Simulation summary

Q: What does HSE03 give for Al6 In1 O12 Y1 (P1, No. 1)?
A: The calculated minimum direct band gap is 5.125 eV.

Q: What does HSE06@PBE give for Li1 Nb1 O3 (C2/m, No. 12)?
A: The calculated minimum direct band gap is 5.716 eV.
Experiment gives Li1 Nb1 O3 (R3c) a smallest direct gap of 3.9 eV (single crystal, 298 K, direct transition).

Task: estimate the PBEsol result for O4 Si1 Sn1 (I4₁md, No. 109).
Answer: calculated minimum direct band gap 2.405 eV

Q: What does GW (G₀W₀@PBE) give for cubic diamond (C) (-2% biaxial strain in the (001) plane)?
A: The calculated minimum direct band gap is 7.327 eV.
Experimentally, unstrained C (diamond, Fd-3m) has a smallest direct gap of 7.4 eV (single crystal, 300 K, type IIa, optical).

Q: What does HSE06@PBE give for Cd2 Mg1 S3 (I-4m2, No. 119) (on the lattice of Cd2MgSe3)?
A: The calculated minimum direct band gap is 2.277 eV.

Task: estimate the PBEsol result for Mg1 S4 Zn3 (Pm, No. 6) (+1.2% uniaxial strain along [010]).
Answer: calculated minimum direct band gap 2.260 eV
Measurements on Zn0.75Mg0.25S (alloy, P63mc) find a band gap of 3.95 eV (film, 300 K, optical transmission).

Task: estimate the PBE+U result for Ba3SnTi2O9 (P4/mmm) (on the lattice of Pb3SnTi2O9).
Answer: calculated minimum direct band gap 2.534 eV

Q: What does r²SCAN give for Hf1 O2 (P-3m1, No. 164)?
A: The calculated minimum direct band gap is 5.450 eV.
Experiment gives Hf1 O2 (monoclinic, P21/c) a smallest direct gap of 5.61 eV (powder, 300 K, diffuse reflectance).

Task: estimate the PBE result for Hf2TiO6 (P-3m1) (at 20 GPa).
Answer: calculated minimum direct band gap 2.261 eV

Q: What does PBE0 give for Hf3 O8 Ti1 (P-4m2, No. 115) (at 8 GPa)?
A: The calculated minimum direct band gap is 4.565 eV.

Q: What does r²SCAN give for Ge2 O8 Si1 Sn1 (Imm2, No. 44) (at 4 GPa)?
A: The calculated minimum direct band gap is 2.788 eV.

Task: estimate the HSE06 result for a 2D slab of Ga2 Se1 Te1 (+4.5% uniaxial strain along a shortest lattice vector, other dimensions held).
Answer: calculated minimum direct band gap 1.788 eV

Task: estimate the HSE06@PBE result for Cd1 S4 Zn3 (P-43m, No. 215).
Answer: calculated minimum direct band gap 2.926 eV
As measured, Cd0.25Zn0.75S (alloy, P63mc) has a band gap of 3.2 eV (film, optical absorption).

Task: estimate the LDA result for α-Si₃N₄ (P31c, No. 159).
Answer: calculated minimum direct band gap 4.620 eV
When it is measured, the optical gap is 5.6 eV (powder, diffuse reflectance edge).

Task: estimate the HSE06@PBE result for Li1 Na1 Te1 (Pnma, No. 62).
Answer: calculated minimum direct band gap 3.213 eV

Task: estimate the PBEsol result for cubic La2O3 (Ia-3) (+1.6% biaxial strain in the (111) plane).
Answer: calculated minimum direct band gap 3.562 eV
In the lab, La2O3 (C-form, Ia-3) shows an optical gap of 5.6 eV (film, onset of strong absorption, UV absorption edge).

Q: What does GW (G₀W₀@PBEsol) give for C4 Pb1 Si3 (P3m1, No. 156)?
A: The calculated minimum direct band gap is 1.757 eV.

Q: What does PW91 give for Cd1 Hg5 S6 (C2, No. 5)?
A: The calculated minimum direct band gap is 1.286 eV.

Task: estimate the GW (G₀W₀@PBE) result for Al4 S1 Se3 (P3m1, No. 156) (+1% uniaxial strain along [11-20]).
Answer: calculated minimum direct band gap 3.272 eV

Task: estimate the PBE result for GeSiO4 (P21) (+2.25% shear strain between [001] and [010]).
Answer: calculated minimum direct band gap 3.992 eV

Q: What does HSE06@PBE give for CdMg3S4 (Amm2)?
A: The calculated minimum direct band gap is 3.573 eV.

Q: What does PBE give for Cd6SSe5 (P3m1)?
A: The calculated minimum direct band gap is 0.572 eV.

Task: estimate the HSE06@PBE result for F8 Mg3 Zn1 (Cmmm, No. 65).
Answer: calculated minimum direct band gap 8.423 eV

Q: What does HSE06 give for Ge5 Se1 Te4 (I4/mmm, No. 139)?
A: The calculated minimum direct band gap is 0.426 eV.